At the DD-r2SCANH with spin-orbit coupling level, RbYZnS3 (Cmcm, orthorhombic) shows an offset of the lowest direct gap above the band gap computed with DD-r²SCANH of 0.11 eV. At the r2SCAN+rVV10 level, InSnCl3 (Cmcm) shows a magnetic moment per atom of 0.0 μ_B/atom. According to DFT-HSE06, Cs2InCl4 (C2/m, monoclinic) has a calculated direct band gap of 2.32 eV. According to DFT-r2SCAN, ScBeSi (P63/mmc) has a formation energy of -0.6 eV atom⁻¹. In the lab, VRh (P4/mmm) shows a volume of 13.58 Å³/atom (diffraction). According to DFT-r2SCAN, VRh (Cmmm, orthorhombic) has a mean atomic volume of 13 Å^3/atom. According to r2SCAN+rVV10, RbK2Se3 (Amm2) has a calculated Kane energy at the minimum direct band gap of 0.11 eV. According to the Bethe-Salpeter equation (on r2SCAN's bands), RbLuO2 (R-3m, rhombohedral) has a BSE binding energy of the lowest singlet exciton of 0.668 eV, an energy of the first bright exciton relative to the lowest singlet exciton of 0.000 meV and a splitting between the lowest singlet and the first non-dark singlet of 0.000 meV. At the r2SCAN+rVV10 level, ThMoSi (P4/nmm, tetragonal) shows a mean atomic volume of 21 Å^3/atom. According to DFT-r2SCAN, pyrite-type SiN2 has a TDDFT absorption depth at 30.4 nm of 20.5 nm, a TDDFT absorption depth at 58.4 nm of 4.7 nm, a reflectance at a wavelength of 30.4 nm from time-dependent density functional theory of 2.31 % and a reflectance at a wavelength of 58.4 nm from time-dependent density functional theory of 47.9 %. As measured, ZnCoO2 (alloy, Fm-3m) has a linear thermal expansion coefficient of 14.9 10⁻⁶/K (300 to 900 K, synchrotron powder XRD). According to a learned potential, quasi-harmonic to first order, on a structure that the potential relaxed and DFT didn't, ZnCoO2 (R-3m, rhombohedral) has a MLIP-predicted CLTE at T = 300 K, averaged over the three axes of 11.6 ppm/K, a mean linear thermal expansion coefficient from 300 to 1000 K predicted by a machine-learning potential of 13.0 ppm/K, a Grüneisen γ (300 K, ML potential) of 1.84, a constant-volume temperature derivative of pressure at 300 K from a machine-learned force field of 6.64 MPa/K, a MLIP-predicted coefficient of thermal expansion α_a at 300 K of 11.9 ppm/K and a MLIP-predicted axial thermal expansion coefficient α_b at 300 K of 11.9 ppm/K. According to DFT-r2SCAN, AgAu3O6 (P1, triclinic) has a calculated direct band gap of 1.04 eV and a calculated E_g (with SOC) of 0.76 eV. According to r2SCAN+D3, NH3F (R-3m) has a magnetic moment per atom of 0.0 μ_B/atom. At the PBEsol, quasi-harmonic to first order level, Zr3Cu4Ge2 (P-62m, hexagonal) shows a DFT-PBEsol average linear TEC in the range 300–1000 K of 10.9 ppm/K, a direction-averaged linear CTE at 300 K from PBEsol of 10.4 ppm/K and an average Grüneisen parameter at 300 K (PBEsol) of 1.81. At the DFT-r2SCAN level, CaPdIn (P-62m, hexagonal) shows a mean atomic volume of 23 Å^3/atom. According to PET-OMat, Reuss's bound at 300 K (on a structure that the potential relaxed and DFT didn't), SrTmPb (I4/mmm, tetragonal) has a Reuss-averaged bulk modulus B_R at 300 K (ML potential) of 31 GPa. According to HSE06 with spin-orbit coupling, Tl2CdAs2Te5 (R3m) has a valley splitting energy at the top of the valence band with the HSE06 hybrid functional of 99 meV and a HSE06 lowest direct band gap minus fundamental band gap, both including spin–orbit coupling of 0.15 eV. According to r2SCAN's bands with HSE06's correction to the gap (with spin-orbit coupling), Ag2YBiS4 (R-3m, rhombohedral) (temperature: 300, doping: 20) has a calculated band gap (+) or band overlap (−) with spin–orbit coupling of 1.08 eV. According to r2SCAN+rVV10, HfTiNCl2 (P3m1, trigonal) has a crystal density of 6.36 g cm⁻³, an energy relative to the most stable decomposition products of 42 meV per atom, a cohesive energy E_c of 5.73 eV atom⁻¹ and a density of states at the Fermi level of 0.28 per eV per atom. According to r2SCAN+rVV10, averaged at 300 K, K2CuSb (Cmcm) has an average effective mass of holes of 1.88 mₑ. At the DFT (LDA) level, BaAg2GaAs (I4mm) shows a mean atomic volume of 21 Å^3/atom. At the r2SCAN+rVV10 level, beryllium azide (P42/m, tetragonal) shows a crystal density of 1.70 g cm⁻³, an energy relative to the most stable decomposition products of 472 meV per atom and a cohesive energy E_c of 4.53 eV atom⁻¹. At the DFT-r2SCAN level, LiBCl4 (I-4) shows a mean atomic volume of 23 Å^3/atom. At the DFT-PBEsol level, Na2Ti2As2H (I4/mmm, tetragonal) shows an ω_ln of 24.4 meV and a λ_ep⟨(ħω)²⟩ of 169 meV². At the r2SCAN+rVV10 level, PdCdAs (F-43m, cubic) shows a magnetic moment per atom of 0.0 μ_B/atom. According to PBEsol, quasi-harmonic to first order, La2Rh2In (P4/mbm) has a DFT-PBEsol average linear TEC in the range 300–1000 K of 15.4 ppm/K, a direction-averaged linear CTE at 300 K from PBEsol of 15.1 ppm/K, an average Grüneisen parameter at 300 K (PBEsol) of 2.22 and a PBEsol thermal pressure coefficient at 300 K of 4.08 MPa/K. Measurements on InBO3 (R-3c) find a volume of 10.36 Å³/atom (296 K, diffraction). According to optB86b-vdW, InBO3 (R32) has a mean atomic volume of 11 Å^3/atom. At the DFT-r2SCAN level, TiIr3B (Pm-3m, cubic) shows a solar absorption efficiency of a flat surface of 46 %, a negative of the ratio of the real to the imaginary part of the permittivity at 633 nm of 0.00, a R at 633 nm of 52 %, a visible light transmittance of a film 10 nm thick of 14 %, a reflectance contrast between polarisations at 633 nm of 0 points and a ⟨ε_2^inter⟩ (λ = 800–2500 nm) of 28.8. At the r2SCAN+rVV10 level, Y4HgTe3 (Cmmm, orthorhombic) shows a hyperbolic bandwidth of 0.00 eV, a chroma in the L*a*b* color space of 6, a lightness index L* of 64, a CIELAB red–green component of 4, a b* color value (+ yellow, − blue) of 5 and a lowest plasma energy ħω_p over all polarisations of 2.35 eV. According to r2SCAN+D4, Hg2AsBr (Pmma, orthorhombic) has a crystal density of 7.50 g cm⁻³ and an energy relative to the most stable decomposition products of 18 meV per atom. At the DFT-r2SCAN level, LiBiSe2 (R-3m, rhombohedral) shows a magnetic moment per atom of 0.0 μ_B/atom. According to DFT-r2SCAN, Pt2Au3Al10 (Immm, orthorhombic) has a plasma frequency anisotropy ω_p,mid/ω_p,max along the principal axes of 0.97. At the r2SCAN, for the best-conducting or the mean polarisation level, zirconium silicon telluride (P4/nmm, tetragonal) shows a lowest plasmon resonance energy (max-conductivity or avg. polarization) of 17.70 eV.